First-principles data

Zr3MoRh2 [P4/mmm] by rVV10 → D(E) averaged from about 0.4 eV below to about 0.4 eV above EF 0.713 states/eV per atom
Mg3YZn3 (0001) [P6_3/m], 11.4 Å film by r²SCAN → D(E) averaged from about 0.2 eV below to about 0.2 eV above EF 0.552 states/eV per atom
TiV5 (110) [C2/m], 10.9 Å film by HSE → calculated band-gap energy 0.00 eV
Y3Ag3SnSe8 [R-3m], neutral Y monovacancy, 30-atom cell by GAM → calculated occupied-unoccupied gap 0.000 eV
Hf4IrAu (110) [P4/mmm], 4.6 Å film by r²SCAN → D(E) averaged from about 0.2 eV below to about 0.2 eV above EF 0.951 states/eV per atom
Al5Ga3As6Sb2 [Cm] by HSE → calculated band-gap energy 1.07 eV
Hf2Nb2In [I4/mmm], Ag-for-In substitution, 1 in 5 by r²SCAN → lattice parameter along the a axis 3.415 Å, lattice parameter c 17.25 Å, average distance from the impurity site to the 14 nearest atoms 3.208 Å, volumetric strain based on volume per atom -0.760 %
Hf2CoNiSi4 [Pm] by HSE → calculated band-gap energy 0.00 eV
Ga2AlBAs4 [Cm] by HISS → calculated minimum direct energy gap 1.655 eV, hole effective mass (harmonic mean over directions) 0.197 m₀
Sr2CoPtO6, (100) film, about 8 Å thick by GGA-PBEsol → magnetization M 0.33 Bohr magnetons per atom
Ca2NiWO6 [P2_1/c] by r²SCAN → maximum local spin moment 1.685 μ_B; vs observed: ordered moment 1.94 μB (for Ni, at 10 K, by neutron diffraction, on a powder)
Sc5InAl2 [I4/mcm], Ti substituting for Sc (6-fold site), 1 in 20 by GGA-PBEsol → D(E) averaged from about 0.4 eV below to about 0.4 eV above EF 1.060 states/eV per atom
SrGaAlSe4 (101) [P4/nbm], 12.0 Å film by r2SCAN+rVV10 → VBM depth below vacuum 6.00 eV
La2Ni4AgP3 [P-4m2], neutral antisite Ag on the Ni sublattice (site 3 of 3), 30-atom cell by GGA-PBEsol → average outward movement of the atoms coordinating the defect site 0.176 Å, largest host-atom relaxation distance 0.198 Å
InGa3P2As2 (010) [Cm], 8.0 Å film by HSE06@PBE → electron affinity χ 3.73 eV
CuGa5Te8 [C2] by HSE → calculated widest band gap in the vicinity of the Fermi level 0.850 eV, calculated occupied-unoccupied gap 0.850 eV
Au5Ag4In6 [Cm], Ge-for-In substitution (site 1 of 6), 1 in 18 by GGA-PBEsol → substitution energy 0.34 eV
L12 ZrAl3 [Pm-3m] by TASK → D(E) averaged from about 0.2 eV below to about 0.2 eV above EF 0.402 states/eV per atom, average band velocity magnitude at EF 7.793 10⁵ m/s
BaTiS4 [C2/c], (001) surface, 5.6 Å film by GGA-PBEsol → calculated band-gap energy 1.44 eV
Ba5InSi2 [Fmmm] by r2SCAN+SOC → D(E) averaged from about 0.4 eV below to about 0.4 eV above EF 0.812 states/eV per atom
Zr5ScSn2 [I4/mmm] by HSE → D(E) averaged from about 0.4 eV below to about 0.4 eV above EF 0.830 states/eV per atom
MnFe4PtNi4 [P4mm] by GGA-PBEsol → lowest Γ-point phonon frequency excluding acoustic modes (imaginary reported as negative) 61.00 cm⁻¹
Zr2TiVN4 [R3m], (11-20) surface, 4.6 Å film by GGA-PBEsol → D(E) averaged from about 0.2 eV below to about 0.2 eV above EF 0.632 states/eV per atom
NbVO5 [Pmn21] by HSE → calculated widest band gap in the vicinity of the Fermi level 3.477 eV, calculated occupied-unoccupied gap 3.477 eV